Computed values

| Crystal | System | Method | Remark | Result | lab value |
|---|---|---|---|---|---|
| wurtzite AlN containing 41.7 at.% indium relative to total cations | fully relaxed, one Al28In20N48 SQS, uniform switching through the layered hexagonal (P6_3/mmc) structure | GGA-PBEsol | the same calculation in r2SCAN+rVV10 missed its lab check; real films switch at far lower fields | intrinsic E_c from the steepest slope of the path (forward) 32.9 MV/cm; E_c (intrinsic, max. path slope, backward) 33.6 MV/cm | - |
| decomposition of surface-bound CH3C(C)C(C)CH3 to surface-bound CH3C(C)C(C)CH2 and hydrogen adatom on Ru(0001) | - | harmonic transition-state theory on rev-vdW-DF2 | this method missed its lab check on barriers | decadic logarithm of the forward rate coefficient in s⁻¹ at 200 °C 6.2; decadic logarithm of the forward rate coefficient in s⁻¹ at 300 °C 7.3; decadic logarithm of the forward rate coefficient in s⁻¹ at 400 °C 8.2; log10 k_b (s⁻¹ per site, unit coverages) at 300 °C 6.0 | - |
| CsCl-type ScZn | - | rev-vdW-DF2 | not checked against measurements | ΔE_f -0.40 eV atom⁻¹ | formation enthalpy = -83 kJ/mol (298 K, high-temperature direct synthesis calorimetry) |
| low-density non-crystalline InGaZnO4 (mass density 4.75 g/cm³) | Zn atom (bonded to 4 O; 3.86 Å from the defect) at an O vacancy (charge +2; the missing O was bonded to 3 In and 1 Ga; nearest metals In at 2.4 Å, In at 2.6 Å, Ga at 2.7 Å, In at 3.0 Å and Zn at 3.6 Å) | LAK on r2SCAN geometries | such values missed their lab check; a learned potential made the glass; the structure isn't a minimum in HSE06; includes a lasting rearrangement of the glass | ⁶⁷Zn C_Q -22.8 MHz | - |